First-principles data

[r2SCAN] rhombohedral Ge3C [R-3m], +2.4% biaxial strain in the (0001) plane (remark: without LO-TO splitting): highest optical phonon frequency at Γ = 638 cm⁻¹
[HISS] tetragonal YSi2, +3% uniaxial strain along [100], other dimensions held: density of electronic states g(E) within roughly 0.2 eV on either side of the Fermi level = 0.290 states/eV per atom, E_strained − E_unstrained = 5.994 meV/atom, stress along the uniaxial loading direction (positive for tension) = 3.501 GPa
[r2SCAN+SOC] KMnSe2 [I-4m2]: calculated band gap Eg = 0.00 eV
[PET-OMAD-S (machine-learned potential)] tetragonal AuPd2In [I4/mmm]: elastic stiffness coefficient c44 = 70.99 GPa, isotropic Poisson ratio (VRH) = 0.370, vL (polycrystal) = 4.002 km/s, isotropic aggregate VS = 1.818 km/s, elastic Debye temperature θD = 241.0 K
[rVV10] WTi3SSe7 [P3m1], on the lattice of WMo3SSe7: calculated band gap Eg = 0.00 eV
[r2SCAN] monoclinic Co2SbAsS2 [P2_1], +1% uniaxial strain along [001]: atomic volume = 15.6 Å³ per atom
[EAM (force field)] TaMo5 [C2/m]: lowest zone-center optical phonon frequency (negative if imaginary) = 135.4 cm⁻¹
[r2SCAN] rhombohedral Nb2V3Al [R-3m], +1.2% biaxial strain in the (11-20) plane: density of electronic states g(E) within roughly 0.2 eV on either side of the Fermi level = 0.996 states/eV per atom, E_strained − E_unstrained = 3.358 meV/atom, mean biaxial stress (tension positive) = 2.874 GPa
[LDA] tetragonal ScNbMoGa [P4mm], +1% biaxial strain in the (110) plane: density of electronic states g(E) within roughly 0.2 eV on either side of the Fermi level = 0.684 states/eV per atom, average vF = 3.127 10⁵ m/s, E_strained − E_unstrained = 2.066 meV/atom, mean biaxial stress (tension positive) = 2.074 GPa
[GW (G0W0 from LDA)] tetragonal Rb2SrSnS4 [I-42m]: calculated band gap Eg = 3.84 eV
[HSE06] tetragonal ZnIn2SnSb4 [I-42m]: calculated minimum direct band gap = 0.335 eV
[r2SCAN+rVV10] monoclinic MoSSe [P2_1/m]: density of electronic states g(E) within roughly 0.2 eV on either side of the Fermi level = 0.193 states/eV per atom
[r2SCAN+D3(BJ)] NbS2 [P63/mmc] (remark: without LO-TO splitting): highest optical phonon frequency at Γ = 415 cm⁻¹ [measured: NbS2 (3-layer polytype, R3m): highest zone-centre phonon 450 cm⁻¹ (Raman spectroscopy)]
[DD-r2SCANH] tetragonal ordered Cd0.25Zn0.75Se [P-4m2]: calculated band gap Eg = 2.36 eV [measured: Cd0.25Zn0.75Se (alloy, F-43m): band gap 2.46 eV (film, 15 K, photoluminescence)]
[DD-r2SCANH] monoclinic ordered CaIn1.5Ga0.5Te4 [Pm]: calculated minimum direct band gap = 1.896 eV
[LDA] rhombohedral ordered GeS0.2Se0.4Te0.4 [R3m]: atomic volume = 22.7 Å³ per atom
[PBEsol] trigonal K3LuTa2O8 [P-3m1]: incompressibility = 44 GPa
[PBEsol] tetragonal AgBiF4 [I4_1/amd], +1.6% biaxial strain in the (001) plane: lowest zone-center optical phonon frequency (negative if imaginary) = 31.09 cm⁻¹
[PBEsol] trigonal NaTlS [P3m1]: calculated minimum direct band gap = 1.576 eV
[r2SCAN] tetragonal Ba4MgSn [P4/mmm]: lowest zone-center optical phonon frequency (negative if imaginary) = 23.32 cm⁻¹
[SevenNet-l3i5 (machine-learned potential)] tetragonal AgHg2AlSe4 [I-42m]: atomic volume = 28.1 Å³ per atom
[HSE06] tetragonal In2BC2 [I4/mmm] (remark: without LO-TO splitting): highest optical phonon frequency at Γ = 1504 cm⁻¹
[PBEsol] rhombohedral Al5N2PAs2 [R3m] (remark: without LO-TO splitting): highest optical phonon frequency at Γ = 693 cm⁻¹
[vdW-DF] trigonal RbPtO6I [P312], -0.8% biaxial strain in the (11-20) plane: atomic volume = 18.0 Å³ per atom